First-principles data

Experiment gives Rb2TeBr6 (Fm-3m) a = 10.713 Å (X-ray diffraction).
Q: What does HSE06 give for cubic rubidium hexabromotellurate(IV)?
A: The lattice constant a is 11.000 Å.

Q: What does vdW-DF2 give for CsOH (Cmc21)?
A: The lattice constant a is 4.476 Å, the lattice constant b is 12.009 Å and the lattice constant c is 4.592 Å.

Task: estimate the LDA result for double perovskite NbInCa2O6.
Answer: lattice constant a 5.428 Å, lattice constant b 5.661 Å, lattice constant c 9.527 Å and cell angle β 125.01 degrees

In the lab, GaFe3 (Fm-3m) shows a = 5.812 Å.
Q: What does vdW-DF2 give for D03 GaFe3 (Fm-3m)?
A: The lattice constant a is 5.899 Å.

In the lab, AlTi2C (P63/mmc) shows a = 3.04, c = 13.6 Å (MAX phase).
Q: What does B3LYP give for AlTi2C MAX phase (P6_3/mmc)?
A: The lattice constant a is 3.075 Å and the lattice constant c is 13.719 Å.

In the lab, HgSe (F-43m) shows a = 6.08 Å.
Q: What does PBE+D3 give for zinc-blende HgSe (F-43m)?
A: The lattice constant a is 6.172 Å.

In experiments on YbAl2 (Fd-3m), a = 7.884 Å (powder XRD).
Task: estimate the vdW-DF2 result for cubic Laves phase ytterbium dialuminide.
Answer: lattice constant a 7.960 Å

In experiments on FeBiBa2S5 (Pnma), a = 12.096, b = 8.893, c = 8.824 Å (orthorhombic Pnma, powder, 300 K, synchrotron XRPD Rietveld, on the paper's own axes).
Task: estimate the LAK result for FeBiBa2S5 (Pnma).
Answer: lattice constant a 12.393 Å, lattice constant b 9.013 Å and lattice constant c 9.167 Å

Experiment gives UO (Fm-3m) a = 4.92 Å (NaCl type, 298 K).
Q: What does revTPSS give for uranium(II) oxide (UO) (Fm-3m)?
A: The lattice constant a is 4.814 Å.

Q: What does B3LYP give for kagome Bi5Ti3Cs?
A: The lattice constant a is 5.830 Å and the lattice constant c is 10.401 Å.

In experiments on CuF2 (P21/c), a = 3.302, b = 4.56, c = 5.352 Å (295 K, powder X-ray diffraction, on the paper's own axes).
Task: estimate the B3LYP result for monoclinic copper difluoride.
Answer: lattice constant a 3.416 Å, lattice constant b 4.600 Å, lattice constant c 5.357 Å and cell angle β 119.91 degrees

In experiments on NbN (Fm-3m), a = 4.388 Å (δ, NaCl type, N-deficient, NbN0.88-NbN0.98).
Q: What does PBE+D3 give for niobium(III) nitride (NbN) (Fm-3m)?
A: The lattice constant a is 4.384 Å.

Experimentally, NbB2 (P6/mmm) has a = 3.111, c = 3.267 Å (AlB2-type hexagonal, ceramic, X-ray diffraction).
Task: estimate the MS2 result for AlB2-type NbB2 (P6/mmm).
Answer: lattice constant a 3.074 Å and lattice constant c 3.362 Å

When Lu7CsSe11 (Cmce) is measured, a = 15.849, b = 13.858, c = 19.509 Å (293 K, diffraction, on the paper's own axes).
Task: estimate the PBE+D3 result for Lu7CsSe11 (Cmce).
Answer: lattice constant a 15.763 Å, lattice constant b 13.777 Å and lattice constant c 19.403 Å

When Cs2SnI6 (Fm-3m) is measured, a = 11.628 Å (cubic, powder, 298 K, XRD Rietveld refinement).
Q: What does vdW-DF3-opt2 give for cesium hexaiodostannate(IV) double perovskite?
A: The lattice constant a is 11.555 Å.

Measurements on MnF2 (P42/mnm) find a = 4.873, c = 3.31 Å (diffraction).
Q: What does PBE give for rutile-type manganous fluoride?
A: The lattice constant a is 4.937 Å and the lattice constant c is 3.321 Å.

When Rb2ZrF6 (P-3m1) is measured, a = 6.16, c = 4.82 Å (diffraction).
Q: What does rVV10 give for rubidium hexafluorozirconate (Rb2ZrF6) (P-3m1)?
A: The lattice constant a is 6.134 Å and the lattice constant c is 4.759 Å.

Experiment gives LuH2 (Fm-3m) a = 5.033 Å (cubic fluorite-type, powder).
Task: estimate the PBE result for fluorite-type LuH2 (Fm-3m).
Answer: lattice constant a 5.019 Å

As measured, Sm2O3 (C2/m) has a = 14.16, b = 3.621, c = 8.84 Å (powder X-ray diffraction, on the paper's own axes).
Q: What does r²SCAN give for Sm2O3 (C2/m)?
A: The lattice constant a is 14.233 Å, the lattice constant b is 3.614 Å, the lattice constant c is 8.856 Å and the cell angle β is 99.92 degrees.

As measured, Mo3Zn2O8 (P63mc) has a = 5.773, c = 9.912 Å (18 K, diffraction).
Task: estimate the LDA result for Mo3Zn2O8 (P6_3mc).
Answer: lattice constant a 5.701 Å and lattice constant c 9.770 Å

Experiment gives CsDyZnTe3 (Cmcm) a = 4.384, b = 16.709, c = 11.619 Å (153 K, diffraction, on the paper's own axes).
Task: estimate the HSE06 result for CsDyZnTe3 (Cmcm).
Answer: lattice constant a 4.426 Å, lattice constant b 17.214 Å and lattice constant c 11.699 Å

Experimentally, BaMgF4 (Cmc21) has a = 4.126, b = 14.518, c = 5.821 Å (orthorhombic BaZnF4 type, single crystal, Cmc21 setting, single-crystal diffraction data from literature, on the paper's own axes).
Task: estimate the r²SCAN+D3 result for BaMgF4 (Cmc21).
Answer: lattice constant a 4.117 Å, lattice constant b 14.371 Å and lattice constant c 5.792 Å

In experiments on Dy2Ba3P4S16 (Pbcn), a = 19.112, b = 10.265, c = 12.602 Å (293 K, diffraction, on the paper's own axes).
Task: estimate the r²SCAN+D3 result for Dy2Ba3P4S16 (Pbcn).
Answer: lattice constant a 19.087 Å, lattice constant b 10.240 Å and lattice constant c 12.593 Å

As measured, Li2BeF4 (R-3) has a = 13.19, c = 8.87 Å (H1_3 type).
Task: estimate the r²SCAN+D4 result for dilithium tetrafluoroberyllate (Li2BeF4) (R-3).
Answer: lattice constant a 13.222 Å and lattice constant c 8.839 Å

Experiment gives Hg3Se2Br2 (C2/m) a = 17.529, b = 9.408, c = 9.775 Å (on the paper's own axes).
Task: estimate the r²SCAN+D3 result for Hg3Se2Br2 (C2/m).
Answer: lattice constant a 17.603 Å, lattice constant b 9.382 Å, lattice constant c 9.878 Å and cell angle β 90.56 degrees

When Ca3Ga3TaSi2O14 (P321) is measured, a = 8.108, c = 4.985 Å (293 K, diffraction).
Q: What does rev-vdW-DF2 give for Ca3Ga3TaSi2O14 (P321)?
A: The lattice constant a is 8.131 Å and the lattice constant c is 4.999 Å.

In the lab, BaSe (Fm-3m) shows a = 6.593 Å (NaCl type, 298 K).
Q: What does HSE06 give for rock-salt barium monoselenide (Fm-3m)?
A: The lattice constant a is 6.635 Å.

Measurements on NaBO2 (R-3c) find a = 11.93, c = 6.46 Å.
Task: estimate the revTPSS result for sodium metaborate (NaBO2) (R-3c).
Answer: lattice constant a 11.940 Å and lattice constant c 6.481 Å

Experimentally, MnNa2Ge2Se6 (I4/mcm) has a = 7.772, c = 19.077 Å (153 K, diffraction).
Q: What does r²SCANh give for MnNa2Ge2Se6 (I4/mcm)?
A: The lattice constant a is 7.982 Å and the lattice constant c is 19.065 Å.

As measured, CoF2 (P42/mnm) has a = 4.7, c = 3.18 Å (rutile).
Q: What does vdW-DF2 give for rutile-type cobalt difluoride?
A: The lattice constant a is 4.781 Å and the lattice constant c is 3.280 Å.

Experiment gives InZrPd2 (Fm-3m) a = 6.569 Å (polycrystal, 295 K, powder X-ray diffraction).
Task: estimate the r²SCAN0 result for Heusler InZrPd2.
Answer: lattice constant a 6.551 Å

Task: estimate the r²SCAN+D3 result for Ba2B10O17 (P-1).
Answer: lattice constant a 6.705 Å, lattice constant b 9.817 Å, lattice constant c 9.968 Å, cell angle α 77.09 degrees, cell angle β 83.46 degrees and cell angle γ 73.69 degrees